Computed values

Q: What does r2SCAN give for TiCoH4 (I41/amd)?
A: The maximum magnetic moment on an individual atom is 1.56 μ_B, the saturation magnetisation μ_0M_s is 0.00 T, the magnitude of the spin polarisation P at the Fermi energy is 0.0 % and the energy advantage of parallel spin alignment over the best alternative arrangement is -113 meV per magnetic atom.

Q: What does r²SCAN+U give for monoclinic iron vanadium oxide (Fe2V4O13) (C2/m)?
A: The maximum magnetic moment on an individual atom is 3.76 μ_B, the saturation magnetisation μ_0M_s is 0.00 T and the energy advantage of parallel spin alignment over the best alternative arrangement is -5.8 meV per magnetic atom.

Task: estimate the r2SCAN result for K2HfIrO6 (Fm-3m).
Answer: maximum magnetic moment on an individual atom 0.96 μ_B, saturation magnetisation μ_0M_s 0.00 T, magnitude of the spin polarisation P at the Fermi energy 0.0 % and energy advantage of parallel spin alignment over the best alternative arrangement -144 meV per magnetic atom

Q: What does r2SCAN give for orthorhombic potassium cobalt manganese selenide (K2CoMnSe4) (C222)?
A: The maximum magnetic moment on an individual atom is 3.69 μ_B, the saturation magnetisation μ_0M_s is 0.00 T, the magnitude of the spin polarisation P at the Fermi energy is 0.0 % and the energy advantage of parallel spin alignment over the best alternative arrangement is -182.4 meV per magnetic atom.

Q: What does r2SCAN give for orthorhombic yttrium iron nitride (Y2FeN3) (Immm)?
A: The maximum magnetic moment on an individual atom is 2.22 μ_B, the saturation magnetisation μ_0M_s is 0.00 T and the energy advantage of parallel spin alignment over the best alternative arrangement is -192 meV per magnetic atom.

Task: estimate the r2SCAN result for tetragonal manganese iron germanide (Mn8FeGe) (P4/nmm).
Answer: maximum magnetic moment on an individual atom 3.70 μ_B, saturation magnetisation μ_0M_s 0.76 T, magnitude of the spin polarisation P at the Fermi energy 1 % and energy advantage of parallel spin alignment over the best alternative arrangement -166 meV per magnetic atom

Q: What does PBE give for tetragonal ZrSF (P4/nmm)?
A: The maximum magnetic moment on an individual atom is 0.25 μ_B, the saturation magnetisation μ_0M_s is 0.12 T, the magnitude of the spin polarisation P at the Fermi energy is 55 % and the energy advantage of parallel spin alignment over the best alternative arrangement is 8 meV per magnetic atom.

Q: What does r2SCAN give for tetragonal intermetallic WNiIr2 (P4/mmm)?
A: The maximum magnetic moment on an individual atom is 0.24 μ_B, the saturation magnetisation μ_0M_s is 0.08 T, the magnitude of the spin polarisation P at the Fermi energy is 25 % and the energy advantage of parallel spin alignment over the best alternative arrangement is 2 meV per magnetic atom.

Task: estimate the r²SCAN+rVV10 result for rhombohedral bismuth iron chromium oxide (Bi2FeCrO6) (R3).
Answer: maximum magnetic moment on an individual atom 3.81 μ_B, saturation magnetisation μ_0M_s 0.19 T and energy advantage of parallel spin alignment over the best alternative arrangement -62 meV per magnetic atom

Task: estimate the PBE result for tetragonal scandium titanium germanide (ScTiGe) (I4/mmm).
Answer: maximum magnetic moment on an individual atom 0.41 μ_B, saturation magnetisation μ_0M_s 0.00 T, magnitude of the spin polarisation P at the Fermi energy 0.0 % and energy advantage of parallel spin alignment over the best alternative arrangement -6 meV per magnetic atom

Task: estimate the r²SCAN+U result for monoclinic cesium vanadium oxide (Cs3V7O16) (Cm) (remark: the magnetic order is undecided).
Answer: maximum magnetic moment on an individual atom 1.41 μ_B, saturation magnetisation μ_0M_s 0.14 T and energy advantage of parallel spin alignment over the best alternative arrangement 0.5 meV per magnetic atom

Task: estimate the r²SCAN+U result for monoclinic CoZnSi2O6 (C2/c).
Answer: maximum magnetic moment on an individual atom 2.62 μ_B, saturation magnetisation μ_0M_s 0.00 T and energy advantage of parallel spin alignment over the best alternative arrangement -1 meV per magnetic atom

Task: estimate the r2SCAN result for CoGaCrO4 (Imma).
Answer: maximum magnetic moment on an individual atom 2.43 μ_B, saturation magnetisation μ_0M_s 0.00 T and energy advantage of parallel spin alignment over the best alternative arrangement -53 meV per magnetic atom

Task: estimate the r2SCAN result for monoclinic copper nickel oxide (CuNi3O4) (C2/m).
Answer: maximum magnetic moment on an individual atom 1.57 μ_B, saturation magnetisation μ_0M_s 0.00 T and energy advantage of parallel spin alignment over the best alternative arrangement -78.8 meV per magnetic atom

Task: estimate the PBE result for C15 ZrMn2 (Fd-3m).
Answer: maximum magnetic moment on an individual atom 0.91 μ_B, saturation magnetisation μ_0M_s 0.41 T, magnitude of the spin polarisation P at the Fermi energy 32 % and energy advantage of parallel spin alignment over the best alternative arrangement 9 meV per magnetic atom

Q: What does r2SCAN give for rhombohedral uranium arsenide (UAs) (R-3m) (remark: the magnetic order is undecided)?
A: The maximum magnetic moment on an individual atom is 2.45 μ_B, the saturation magnetisation μ_0M_s is 0.64 T, the magnitude of the spin polarisation P at the Fermi energy is 60 % and the energy advantage of parallel spin alignment over the best alternative arrangement is 0.0 meV per magnetic atom.
When UAs (Fm-3m) is measured, the ordered moment is 2.2 μB (for U).

Q: What does r2SCAN give for rhombohedral lithium iron sulfide (Li3Fe4S7) (R3)?
A: The maximum magnetic moment on an individual atom is 3.45 μ_B and the saturation magnetisation μ_0M_s is 0.00 T.

Task: estimate the r2SCAN result for tetragonal lanthanum cobalt nitride (La9Co2N9) (I4/mmm).
Answer: maximum magnetic moment on an individual atom 1.38 μ_B, saturation magnetisation μ_0M_s 0.00 T, magnitude of the spin polarisation P at the Fermi energy 0.0 % and energy advantage of parallel spin alignment over the best alternative arrangement -33 meV per magnetic atom

Task: estimate the r2SCAN result for hexagonal sodium copper manganese oxide (NaCuMn2O6) (P63/mcm).
Answer: maximum magnetic moment on an individual atom 2.54 μ_B, saturation magnetisation μ_0M_s 0.00 T and energy advantage of parallel spin alignment over the best alternative arrangement -81 meV per magnetic atom

Task: estimate the r²SCAN+U result for trigonal silver molybdenum fluoride (AgMoF8) (P31c).
Answer: maximum magnetic moment on an individual atom 0.36 μ_B, saturation magnetisation μ_0M_s 0.00 T and energy advantage of parallel spin alignment over the best alternative arrangement -28 meV per magnetic atom

Q: What does r2SCAN give for tetragonal intermetallic Mn4Fe11Ga5 (P4/m)?
A: The maximum magnetic moment on an individual atom is 3.13 μ_B, the saturation magnetisation μ_0M_s is 1.86 T, the magnitude of the spin polarisation P at the Fermi energy is 68 % and the energy advantage of parallel spin alignment over the best alternative arrangement is 55 meV per magnetic atom.

Task: estimate the r2SCAN result for tetragonal Fe2La4As3O4 (I4/mmm).
Answer: maximum magnetic moment on an individual atom 2.90 μ_B, saturation magnetisation μ_0M_s 0.00 T, magnitude of the spin polarisation P at the Fermi energy 0.0 % and energy advantage of parallel spin alignment over the best alternative arrangement -327 meV per magnetic atom

Q: What does r2SCAN give for ThCr2Si2-type Co2SrP2 (remark: the magnetic order is undecided)?
A: The maximum magnetic moment on an individual atom is 0.59 μ_B, the saturation magnetisation μ_0M_s is 0.16 T, the magnitude of the spin polarisation P at the Fermi energy is 29 % and the energy advantage of parallel spin alignment over the best alternative arrangement is 2 meV per magnetic atom.

Q: What does r2SCAN give for orthorhombic scandium manganese silicide (ScMnSi) (Pnma)?
A: The maximum magnetic moment on an individual atom is 3.36 μ_B, the saturation magnetisation μ_0M_s is 0.00 T, the magnitude of the spin polarisation P at the Fermi energy is 0.0 % and the energy advantage of parallel spin alignment over the best alternative arrangement is -123 meV per magnetic atom.

Task: estimate the r2SCAN result for trilayer Ruddlesden–Popper Ni3Pr4O10 (I4/mmm) (remark: 4f moments left out).
Answer: maximum magnetic moment on an individual atom 1.26 μ_B and magnitude of the spin polarisation P at the Fermi energy 25 %

Task: estimate the r2SCAN result for tetragonal neodymium manganese germanide (NdMn2Ge2) (I4/mmm) (remark: 4f moments left out).
Answer: maximum magnetic moment on an individual atom 3.64 μ_B, saturation magnetisation μ_0M_s 0.00 T and magnitude of the spin polarisation P at the Fermi energy 0.0 %
Experimentally, it has an ordered moment of 2.7 μB (for Mn, 2 K, neutron diffraction) and a saturation moment per atom of 1.2 μB (ThCr2Si2 type, powder, 4.2 K, at 20 kOe, Faraday method).

Q: What does r2SCAN give for cubic manganese gallium carbide (Mn3GaC) (Pm-3m)?
A: The maximum magnetic moment on an individual atom is 3.07 μ_B, the saturation magnetisation μ_0M_s is 0.00 T, the magnitude of the spin polarisation P at the Fermi energy is 0.0 % and the energy advantage of parallel spin alignment over the best alternative arrangement is -16 meV per magnetic atom.
Measurements on Mn3GaC (Pm-3m) find an ordered moment of 1.8 μB (cubic perovskite type, for Mn, 4.2 K, antiferromagnetic state, neutron diffraction) and a saturation moment per atom of 0.6622 μB (powder, in a saturating field, 4.2 K, high-field magnetisation).

Task: estimate the r²SCAN+U result for rhombohedral cobalt manganese tungsten oxide (Co2MnWO6) (R3).
Answer: maximum magnetic moment on an individual atom 4.15 μ_B and energy advantage of parallel spin alignment over the best alternative arrangement -15.6 meV per magnetic atom

Task: estimate the r²SCAN+U result for Na5Mn6Pd12O36 (P2/m) (remark: the magnetic order is undecided).
Answer: maximum magnetic moment on an individual atom 3.38 μ_B and saturation magnetisation μ_0M_s 0.34 T

Q: What does r2SCAN give for orthorhombic copper cobalt gallium selenide (CuCo4GaSe6) (C222)?
A: The maximum magnetic moment on an individual atom is 2.26 μ_B, the saturation magnetisation μ_0M_s is 0.00 T and the energy advantage of parallel spin alignment over the best alternative arrangement is -152 meV per magnetic atom.

Task: estimate the r²SCAN+U result for monoclinic potassium palladium chromium fluoride (KPdCrF6) (Cc).
Answer: maximum magnetic moment on an individual atom 2.33 μ_B, saturation magnetisation μ_0M_s 0.00 T and energy advantage of parallel spin alignment over the best alternative arrangement -4.8 meV per magnetic atom

Task: estimate the r2SCAN result for orthorhombic intermetallic LaCo5 (Cmmm).
Answer: maximum magnetic moment on an individual atom 1.87 μ_B, magnitude of the spin polarisation P at the Fermi energy 60 % and energy advantage of parallel spin alignment over the best alternative arrangement 139 meV per magnetic atom
In experiments on LaCo5 (P6/mmm), the ordered moment is 1.76 μB (for Co, 293 K, time-of-flight neutron powder diffraction).